First-principles data

Q: What does rVV10 give for C11H17NO3 (P1) (+1.5% uniaxial strain along [001], other dimensions held)?
A: The strain energy per atom is 0.080 meV per atom and the σ$_{uniaxial}$ (tensile > 0) is 0.338 GPa.

Q: What does DFT (r2SCAN) give for Y$_2$Mn$_3$FeSi$_4$ (P$\bar{4}$m2) (+4.5% shear strain between [001] and [110])?
A: The total magnetic moment per atom is 0.76 μ_B/atom.

Q: What does vdW-DF give for HfNb$_2$WC$_3$ (R3m) (at 3 GPa)?
A: The volume per atom is 12.8 Å³ per atom.

Task: estimate the DFT-PBEsol result for Tl$_2$MnF$_6$ (P$\bar{3}$m1).
Answer: frequency of the lowest Γ-point optical mode (negative values denote imaginary frequencies) 34.93 1/cm

Q: What does PBEsol+DMFT give for NbW3Se7Te (P3m1)?
A: The theoretical electronic band gap is 0.00 eV.

Task: estimate the DFT (r2SCAN) result for Ta$_3$Nb$_3$Pt$_2$ (Pmm2).
Answer: cell length a 5.131 angstrom, b 5.202 angstrom, c-axis length 5.171 angstrom, density ρ 14.58 g/cm3 and mean nearest-neighbour (NN) spacing 2.645 angstrom

Q: What does DFT-PBEsol give for CeCo3B2 (P6/mmm, No. 191) (ε_biax = +2% in the (0001) plane)?
A: The volume per atom is 10.8 Å³ per atom.
In experiments on unstrained CeCo3B2 (P6/mmm), the volume is 11.23 Å³/atom (diffraction).

Q: What does DFT-PBEsol give for cubic perovskite TlMnF$_3$ (+2% uniaxial strain along [001], other dimensions held)?
A: The mean nearest-neighbour (NN) spacing is 2.286 angstrom, the minimum first-shell coordination distance d$_{min}$ of Tl is 2.975 angstrom and the maximum distance from Tl to its first-shell neighbors is 3.004 angstrom.

Task: estimate the PET-OMat-S (machine-learned potential) result for SnSi$_7$C$_2$Ge$_6$ (R3m).
Answer: E$_f$ 0.24 eV per atom

Q: What does hybrid DFT (HSE06) give for CsGdO$_2$ (P6$_3$/mmc)?
A: The highest spin moment of any atom is 6.844 μB.

Q: What does rev-vdW-DF2 give for Te2Se (P63mc) (+1.5% uniaxial strain along [0001])?
A: The volume per atom is 30.2 Å³ per atom.

Task: estimate the hybrid DFT (HSE06) result for La$_8$Cu$_2$Ag (C2/m) (-2.4% biaxial strain in the (010) plane).
Answer: theoretical electronic band gap 0.00 eV